First-principles data

Cd1 Mg3 O8 Zn4 (Pm, #6) by mBJ => theoretical electronic band gap 2.98 eV
Ga2 Te3 (Cc, #9) by mBJ => theoretical electronic band gap 1.10 eV [experiment: Ga2 Te3 (defect zincblende, F-43m): band gap 1.35 eV]
Br2 K2 P2 Zn3 (Ima2, #46) by PBE0@PBE => theoretical electronic band gap 3.64 eV
Nb1 P2 Sc1 (Pmc2$_{1}$, #26) by DFT-PBEsol => theoretical electronic band gap 0.00 eV
Fe1 Mn1 Ni3 Pd3 (Pmmm, #47) by WC => theoretical electronic band gap 0.00 eV
Co3 Cu3 Sb2 (P4mm, #99) by DFT (LDA) => theoretical electronic band gap 0.00 eV
KO3Br (R3m), -3% biaxial strain in the (0001) plane, other dimensions held by HSE06@PBE => theoretical electronic band gap 5.05 eV
CdCl2-type NiCl2 (R-3m) by PBE+D3(BJ) => theoretical electronic band gap 1.00 eV [experiment: band gap 4.7 eV]
cubic BSb by DFT (LDA) => theoretical electronic band gap 0.78 eV
Mo1 S2 Te2 W1 (P3m1, #156), at 2 GPa by GW (G0W0@PBE) => theoretical electronic band gap 0.58 eV
Co1 Pd1 (P4/mmm, #123) by DFT (LDA) => theoretical electronic band gap 0.00 eV [experiment: Pd0.5Co0.5 (alloy): band gap 0 eV (metallic, no gap)]
Sb6AlP4As3 (R3m) by LAK => theoretical electronic band gap 0.00 eV
I2 Pb1, 2D form, in-plane ε$_{xx}$ = ε$_{yy}$ = +1% by PBE0@PBE => theoretical electronic band gap 3.90 eV
zinc-blende SnC (F-43m) by GW (G0W0@PBE) => theoretical electronic band gap 1.33 eV
CuAu-ordered GaAlN$_{2}$, -1% [001] uniaxial strain by GW (G0W0@PBE) => theoretical electronic band gap 4.35 eV
Ba2SnTiO6 (Fm-3m) by PBE0 => theoretical electronic band gap 4.98 eV
Ga2 In1 P3 (P3m1, #156), (0001) plane strained biaxially by +1.5%, remaining dimensions unchanged by DFT-PBEsol => theoretical electronic band gap 0.80 eV
C2 Hf5 N3 (I4/mmm, #139), -2.4% [001] uniaxial strain by DFT-PBEsol => theoretical electronic band gap 0.00 eV
Hg1 Li1 O4 P1 (Pnma, #62), lattice parameters set to LiCdPO$_{4}$ values by DFT-PBE => theoretical electronic band gap 2.00 eV
wurtzite GaP (P63mc), +2% biaxial strain in the (10-10) plane by GW (G0W0@PBEsol) => theoretical electronic band gap 1.81 eV [experiment: GaP (wurtzite, P63mc): band gap 2.13 eV (nanostructure, 4 K)]
Ga3AlP4 (P3m1), -2% uniaxial strain along [0001] by GW (G0W0@PBEsol) => theoretical electronic band gap 2.10 eV
Al1 Cu2 Pt2 (I4/mmm, #139) by DFT-PBEsol => theoretical electronic band gap 0.00 eV
Mg1 O2 Zn1 (P3m1, #156), -3% [11$\bar{2}$0] uniaxial strain by DFT-PBEsol => theoretical electronic band gap 1.62 eV [experiment: Mg0.5Zn0.5O (alloy): band gap 4.5 eV (film)]
Ba2 Nb1 O6 Zr1 (P4/mmm, #123), +4.5% shear, axes [110] and [001] by DFT-PBE => theoretical electronic band gap 0.00 eV
Au3 Co3 Sn2 (P$\bar{6}$m2, #187) by DFT-PBEsol => theoretical electronic band gap 0.00 eV
Si2 Ti1 Zr1 (Cmmm, #65) by DFT-r2SCAN => theoretical electronic band gap 0.00 eV
As2 O7 W1 (P2$_{1}$/c, #14), (010) plane strained biaxially by +2.4%, remaining dimensions unchanged by HSE06@PBE => theoretical electronic band gap 4.20 eV
SnSi3O8 (Cmmm) by HSE06@PBE => theoretical electronic band gap 5.04 eV
Mo1 N2 Ti1 (P3m1, #156), under biaxial strain of +2.4% in the (0001) plane by DFT-PBE => theoretical electronic band gap 0.00 eV
Li1 Na1 Se2 (P3m1, #156) by DFT-PBEsol => theoretical electronic band gap 0.27 eV
C1 Ge1 Se1 Sn1 (R3m, #160), at 2 GPa by optB88-vdW => theoretical electronic band gap 0.00 eV
CeMg (Pm-3m), +2.4% uniaxial strain along [001] by MS2 => theoretical electronic band gap 0.00 eV [experiment: unstrained CeMg (CsCl type, Pm-3m): band gap 0 eV (a metal, no gap)]